tin sesquioxide (C2/m), neutral V$_{O}$ defect (site 1 of 3), 30-atom host supercell
functional: DD-RSH-CAM
theoretical maximum gap around the Fermi energy: 1.741 eV
theoretical HOMO-LUMO gap: 1.741 eV

skippenite (Bi$_2$Se$_2$Te) (R$\bar{3}$m), Li$_{Bi}$ defect, 1 out of 14
functional: TASK
theoretical maximum gap around the Fermi energy: 1.691 eV
theoretical HOMO-LUMO gap: 0.027 eV
experiment: undoped Bi2Se2Te (alloy, R-3m): band gap 0.25 eV (ARPES at 10-80 K)

Pb4Cd3TeS2Se4 (Cm)
functional: r2SCAN
conduction-band effective mass: 0.40 m_e

GaZnTi (P$\bar{6}$m2), neutral Ga$_{Zn}$ defect, 36-atom host supercell
functional: HSE06
electronic DOS in a window of about ±0.4 eV centered on the Fermi energy: 0.299 states/eV per atom

Al$_4$GaInP$_2$Sb$_4$ (Cm)
functional: r2SCAN+D3(BJ)-ATM+SOC
directional harmonic mean hole mass ⟨1/m$_h$*⟩⁻¹: 0.186 m_e
excess enthalpy over a mechanical mixture of Imm2 GaAl$_2$PSb$_2$ and Imm2 InAl$_2$PSb$_2$: 1.048 meV atom⁻¹

silicon monosulfide, neutral S$_{Si}$ defect in a sheet, 48-atom host supercell
functional: HSEsol
remark: doubtful: this k-mesh is coarse for a metal
work function Φ: 6.1 eV

InIr$_4$Ca$_2$Ge$_3$ (C222), Ni$_{Ir}$ defect (site 1 of 3), 1 out of 12
functional: r2SCAN+rVV10
electronic DOS in a window of about ±0.4 eV centered on the Fermi energy: 0.431 states/eV per atom

ordered TaW$_{1.5}$Mo$_{1.5}$ (Pmm2), neutral V$_{Ta}$ defect (next to 4 Mo, 4 Ta and 6 W), relative to the pure elements, supercell of 32 atoms
functional: r2SCAN
defect formation enthalpy ΔH$_f$: 4.5 eV

Cu$_3$CdCa$_4$O$_8$ (I4/mmm)
functional: MACE-MPA-0 (machine-learned potential)
bulk elastic modulus: 116 GPa

InWO$_4$(010) slab (Cmmm), t$_{film}$ = 10.5 Å
functional: r2SCAN
electronic DOS in a window of about ±0.2 eV centered on the Fermi energy: 0.580 states/eV per atom

Sn$_2$TeSeO$_{10}$ (C2)
functional: r2SCAN-L
theoretical energy band gap: 1.7 eV

Ti$_4$La$_3$SrO$_{12}$ (Pmm2), neutral V$_{La}$ defect (site 1 of 3), 40-atom host supercell
functional: HISS
electronic DOS in a window of about ±0.4 eV centered on the Fermi energy: 0.225 states/eV per atom

Al$_5$NiCo$_2$ (R$\bar{3}$m)
functional: EAM (force field)
stiffness matrix element C44: 34.44 GPa
polycrystalline Poisson's ratio ν (Hill average): 0.301

Co3AgCu2 (P3m1), (11-20) surface, 3.8 Å film
functional: PBEsol
work function Φ: 4.4 eV

MgBaAsH(11$\bar{2}$0) slab (P3m1), t$_{film}$ = 9.0 Å
functional: TASK
theoretical direct band gap: 3.140 eV

CaYNi2As2 (P63/mmc), neutral Y-on-Ca antisite, 36-atom cell, from the pure elements
functional: r2SCAN
defect formation enthalpy ΔH$_f$: -0.7 eV

ZnHg$_2$Te$_3$(100) slab (I$\bar{4}$m2), t$_{film}$ = 11.2 Å
functional: HSE06
theoretical energy band gap: 1.3 eV

Al$_4$IrCo$_7$Ta$_4$ (Immm), short dopant–dopant distance
functional: PBEsol
remark: doubtful
pair association energy (negative favors association): -0.008 eV

strontium peroxide (Cmcm), La$_{Sr}$ defect, 1 out of 12
functional: r2SCAN
a-axis length: 5.284 Å
unit-cell parameter b: 8.122 Å
lattice parameter c: 4.874 Å
mean distance between the dopant and its 8 nearest neighbours: 2.483 Å
atomic volume change ΔΩ/Ω$_0$: 0.332 %

PtRh$_3$Ir$_3$(10$\bar{1}$1) slab (R$\bar{3}$), t$_{film}$ = 11.2 Å
functional: BEEF-vdW
remark: doubtful: it includes the strain energy of another functional's geometry
surface formation energy: 2.5 J/m^2

Cu$_4$Pt$_5$(100) slab (I4/mmm), t$_{film}$ = 16.1 Å
functional: LDA
theoretical energy band gap: 0.0 eV

Zn$_4$MgSe$_4$Te (Imm2)
functional: PBEsol
S-wave velocity of the polycrystalline material: 2.184 km s⁻¹
θ$_D$^el: 251.7 K

B5PAs3Sb (R3m), (11-20) surface, 6.8 Å film
functional: LDA
remark: doubtful: it includes the strain energy of another functional's geometry
surface formation energy: 1.6 J/m^2

hexagonal lithium peroxide, Cr$_{Li}$ defect (site 1 of 2), 1 out of 36
functional: LDA+U
total magnetization of the cell: 2.998 Bohr magnetons
largest atomic spin magnetic moment: 2.499 Bohr magnetons

VAg$_2$BaSe$_3$S (P1)
functional: HSE06
total magnetic moment per atom: 0.1 Bohr magnetons per atom

AlGa$_3$Sc$_2$N$_6$ (C2/m), C$_{N}$ defect (next to 2 Al, 1 Ga and 3 Sc), 1 out of 18
functional: N12
remark: doubtful: it includes the strain energy of another functional's geometry
substitutional energy: 3.6 eV

MnCaCsCl$_6$ (C2), neutral Cl$_{i}$ defect, 27-atom host supercell
functional: PBEsol
total magnetization of the cell: 11 Bohr magnetons
largest atomic spin magnetic moment: 3.537 Bohr magnetons

GaTi$_3$(111) slab (Pm$\bar{3}$m), t$_{film}$ = 11.5 Å
functional: WC
work function Φ: 4.0 eV

CoTeS, B$_{S}$ defect in a sheet, 1 out of 12
functional: r2SCAN+SOC
remark: doubtful
work function Φ: 4.5 eV

ZrHf$_4$Se$_8$Te$_2$ (Cm), 2D sheet, 1 ML
functional: r2SCAN+D3(BJ)
cleaving energy: 0.3 J/m^2

full-Heusler Fe$_2$TiSi
functional: r2SCAN
a-axis length: 5.645 Å
theoretical density: 6.930 g/cc
mean nearest-neighbour (NN) spacing: 2.444 Å
minimum distance between any two atoms: 2.444 Å
experiment: Fe2TiSi (Fm-3m): a = 5.72 Å (film, X-ray diffraction)

zirconium diboride (P$\bar{3}$m1), Mo$_{Zr}$ defect, 1 out of 18
functional: SOGGA
substitutional energy: 2.4 eV